{"compound": "Ru2Si", "space_group": "Pnma", "method": "optB86b-vdW", "average volume per atom [A^3/atom]": 13.1}
{"compound": "BaS₃", "space_group": "P-42₁m, No. 113", "method": "r2SCAN+rVV10", "average volume per atom [A^3/atom]": 24.6, "observed": "BaS3 (P21212): volume = 24.16 Å³/atom (diffraction)"}
{"compound": "CaLaNi₂", "space_group": "Amm2, No. 38", "method": "r²SCAN", "average volume per atom [A^3/atom]": 22.3}
{"compound": "thortveitite-type Ca₂As₂O₇", "method": "r²SCAN", "average volume per atom [A^3/atom]": 14.4}
{"compound": "Na₃Ag₂In₉", "space_group": "Immm, No. 71", "method": "r²SCAN", "average volume per atom [A^3/atom]": 24.8}
{"compound": "CsW2O6", "space_group": "Fd-3m", "method": "r²SCAN", "average volume per atom [A^3/atom]": 15.3}
{"compound": "Mg₃Te₂Se", "space_group": "Cmc2₁, No. 36", "method": "r2SCAN+rVV10", "average volume per atom [A^3/atom]": 30.7}
{"compound": "SrAl2O(BO3)2", "space_group": "R-3c", "method": "r²SCAN", "average volume per atom [A^3/atom]": 13.9, "observed": "volume = 13.76 Å³/atom (diffraction)"}
{"compound": "Rh₇B₃", "space_group": "P6₃mc, No. 186", "method": "r²SCAN", "average volume per atom [A^3/atom]": 11.6}
{"compound": "AuAsS", "space_group": "Pca2₁, No. 29", "method": "r2SCAN+rVV10", "average volume per atom [A^3/atom]": 21.9}
{"compound": "LiV₄O₁₀", "space_group": "Pmn2₁, No. 31", "method": "r2SCAN+U", "average volume per atom [A^3/atom]": 12.2}
{"compound": "PdSbSe", "space_group": "P2₁3, No. 198", "method": "PBEsol", "average volume per atom [A^3/atom]": 21.0, "observed": "volume = 21.02 Å³/atom (diffraction)"}
{"compound": "ordered CdTe₀.₈S₀.₂", "space_group": "I-4, No. 82", "method": "r²SCAN", "average volume per atom [A^3/atom]": 33.0}
{"compound": "ZnIn2GeN4", "space_group": "Pmn21", "method": "r²SCAN", "average volume per atom [A^3/atom]": 13.4}
{"compound": "Hg3SeS2", "space_group": "Imm2", "method": "HSE06", "average volume per atom [A^3/atom]": 27.1}
{"compound": "Pt2Mo-type MoNi₂", "method": "r2SCAN+rVV10", "average volume per atom [A^3/atom]": 11.9}